EuLaB12 [No. 123] | PBE+U | net magnetic moment μ: 0.50 Bohr magnetons per atom
half-Heusler TaFeSb | r2SCAN | lowest optical phonon frequency at Γ (imaginary shown as negative): 181.2 cm⁻¹
CsLaNF [No. 160], ε_[11-20] = -1.5%, uniaxial | PBE+D3(BJ) | strain energy per atom: 1.411 meV per atom | uniaxial stress σ (positive in tension): -1.338 GPa
alpha-ZrNI [No. 59] | GW (G0W0 from PBE) | computed lowest direct bandgap: 2.630 eV
ordered Ge0.5Si0.5O2 [No. 65], under uniaxial strain of +2% in the [100] direction, other dimensions fixed | HSE06@PBE | computed band gap Eg: 4.43 eV
LiCuCl2 [No. 123] | rSCAN | conduction-band effective mass: 0.32 m_0
MoTiC2 [No. 187] | PET-OMat-S (machine-learned potential) (remark: without LO-TO splitting) | highest-frequency Γ mode without LO–TO splitting: 641 cm⁻¹
TaW2MoN4 [P-3m1], -0.8% biaxial strain in the (0001) plane | PBE | D(E) averaged from about 0.2 eV below to about 0.2 eV above EF: 0.419 states/eV per atom
SrSnZr2O6 [No. 123] | SevenNet-l3i5 (machine-learned potential) | E_form: -2.72 eV/atom
defect chalcopyrite CdAl2S4 [I-4], +1% biaxial strain in the (110) plane | PBEsol | mean atomic volume: 22.4 Å³/atom [experimental value: unstrained CdAl2S4 (I-4): volume = 22.82 Å³/atom (diffraction)]
orthorhombic tridymite (SiO2) [C2221] | PBE0 | computed band gap Eg: 8.07 eV [experimental value: SiO2 (amorphous): band gap = 8.9 eV (approximate)]
Co2Cu3 [No. 166] | LAK | net magnetic moment μ: 0.73 Bohr magnetons per atom
SbSn2 [No. 3] | r2SCAN | computed band gap Eg: 0.00 eV
Ti3CN2 [No. 164], (0001) biaxial strain, ε = +1% | GFN1-xTB (tight binding) | lowest optical phonon frequency at Γ (imaginary shown as negative): 118.3 cm⁻¹
Sb2Te3, nanosheet, uniaxially strained in-plane by +2%, normal to a shortest lattice vector | LDA | ionization energy: 5.03 eV
ordered GeS0.5Te0.25Se0.25 [No. 6] | rVV10 | mean atomic volume: 25.0 Å³/atom
ZnSiN2 [No. 160] | SevenNet-l3i5 (machine-learned potential) | E_form: -0.52 eV/atom
TaSnTe4 [No. 10] | r²SCAN+D3(BJ) | Fermi-level density of states: 0.417 states/eV per atom
TaWMo2Se8 [P-6m2] | r2SCAN | D(E) averaged from about 0.4 eV below to about 0.4 eV above EF: 0.184 states/eV per atom
GeSi3C3Sn [No. 160], under uniaxial strain of +1% in the [1-100] direction, other dimensions fixed | GFN1-xTB (tight binding) | computed band gap Eg: 0.00 eV
BaPbF4 [No. 166], constrained to the SrPbF4 lattice | PBE | average nearest-neighbor distance: 2.528 Å | avg. NN distance at the Ba site (8 neighbors): 2.602 Å
NbCl2I2 [No. 71] | PET-OMat-S+D3(BJ) (machine-learned potential) | bulk elastic modulus: 17 GPa
Sr2BiTaO6 [No. 38] | MACE-MPA-0 (machine-learned potential) | lowest optical phonon frequency at Γ (imaginary shown as negative): 53.85 cm⁻¹
YSc5N6 [No. 47], (001) biaxial strain, ε = +0.8% | r2SCAN | cell parameter a: 3.258 Å | b: 4.627 Å | unit-cell parameter c: 9.687 Å | density ρ: 4.522 g/cc | average nearest-neighbor distance: 2.268 Å | shortest center-to-vertex distance in the Y coordination polyhedron: 2.314 Å
MoN [No. 194], +5.4% shear deformation between [1-100] and [0001] | PBE | D(E) averaged from about 0.2 eV below to about 0.2 eV above EF: 0.416 states/eV per atom | strain energy per atom: 19.89 meV per atom | tangential stress: 11.46 GPa
TaVCr2Co2 [No. 38] | PBE | net magnetic moment μ: 0.00 Bohr magnetons per atom
ordered Nb1.5Ta1.5Al [No. 155], constrained to the Nb3Mo3Al2 lattice | r2SCAN | D(E) averaged from about 0.2 eV below to about 0.2 eV above EF: 1.206 states/eV per atom
Al6SbAs5 [No. 156] | LDA | computed lowest direct bandgap: 0.761 eV
ordered In0.6Ga0.4P0.8As0.2 [No. 160] | r2SCAN (remark: doubtful: it includes the strain energy of another functional's geometry) | E_form: -0.39 eV/atom
NbW2Mo3S6Se6 [No. 189], ε_[0001] = -3%, uniaxial | GFN1-xTB (tight binding) (remark: doubtful: it relaxed to a cell whose proportions differ from the given one's by over 8%) | mean atomic volume: 17.5 Å³/atom
BeHgZn6S8 [P3m1] | PET-MAD-S 1.6 (machine-learned potential) | mean atomic volume: 19.7 Å³/atom
ordered Ga0.5Al0.5P [No. 156], ε_[0001] = +1.5%, uniaxial | LDA | cell parameter a: 3.811 Å | unit-cell parameter c: 6.390 Å | density ρ: 3.278 g/cc | average nearest-neighbor distance: 2.348 Å | shortest center-to-vertex distance in the P coordination polyhedron: 2.347 Å | longest P bond length in the first coordination shell: 2.386 Å